DFT results

compound & symmetry & case & theory & volume per atom [Å^3/atom] & lab value \\
\hline
YAuAl & Pnma, No. 62 & - & r2SCAN meta-GGA & 20.7 & - \\
ScTi$_{7}$Nb$_{8}$C$_{16}$ & P$\bar{1}$, No. 2 & - & r2SCAN meta-GGA & 10.8 & - \\
CsNbSBr4 & C2 & - & HSE06+D3 & 31.3 & - \\
Tm$_{3}$Cu$_{4}$Si$_{4}$ & Immm, No. 71 & - & r2SCAN meta-GGA & 16.1 & - \\
LuCrB$_{4}$ & Pbam, No. 55 & - & r2SCAN+rVV10 & 9.3 & - \\
NiAs-type ZrTe & P63/mmc & - & r2SCAN meta-GGA & 24.1 & volume 22.75 Å³/atom (diffraction) \\
MgPt$_{5}$P & P4/mmm, No. 123 & - & r2SCAN meta-GGA & 15.2 & - \\
Pt$_{2}$TiSi & P6$_{3}$/mmc, No. 194 & - & r2SCAN meta-GGA & 15.4 & - \\
Cs$_{2}$AgVS$_{4}$ & Fddd, No. 70 & - & r2SCAN meta-GGA & 31.6 & volume 30.87 Å³/atom (diffraction) \\
La$_{2}$O(CN$_{2}$)$_{2}$ & C2/c, No. 15 & - & r2SCAN+rVV10 & 13.7 & volume 13.86 Å³/atom (diffraction) \\
CrNi$_{4}$ & I4/m, No. 87 & - & r2SCAN meta-GGA & 10.8 & - \\
Pd3Au2Bi & P-3m1 & - & r2SCAN meta-GGA & 17.5 & - \\
TbSbTe & P4/nmm, No. 129 & - & r2SCAN+rVV10 & 27.9 & - \\
Ba$_{8}$Zn$_{15}$SnO$_{24}$ & Fmm2, No. 42 & - & r2SCANh & 13.5 & - \\
Ca$_{2}$RuSi$_{2}$ & Immm, No. 71 & - & r2SCAN meta-GGA & 20.1 & - \\
YCo2Ge2 & I4/mmm & no spin & r2SCAN meta-GGA & 15.5 & - \\
Mg$_{7}$CoMo$_{16}$O$_{32}$ & I$\bar{4}$2m, No. 121 & - & r2SCAN+U & 12.1 & - \\
CaHgPb & P6$_{3}$mc, No. 186 & - & r2SCAN+rVV10 & 27.3 & CaHgPb (P63/mmc): volume 25.62 Å³/atom (diffraction) \\
La$_{5}$Ni$_{2}$Al$_{3}$ & Cmcm, No. 63 & - & r2SCAN meta-GGA & 25.7 & - \\
rhombohedral Cr$_{2}$Se$_{3}$ & - & - & r2SCAN meta-GGA & 20.5 & volume 19.49 Å³/atom (diffraction) \\
wurtzite-stannite copper zinc germanium sulfide & #31 & - & r2SCAN+rVV10 & 18.3 & - \\
Mg$_{7}$Zn$_{56}$GeO$_{64}$ & Cm, No. 8 & - & r2SCAN meta-GGA & 11.9 & - \\
Zr7GeMo16O64 & C2/m & - & rev-vdW-DF2 & 15.9 & - \\
TbTa2Os2 & I4/mmm & - & DFT (PBEsol) & 20.0 & - \\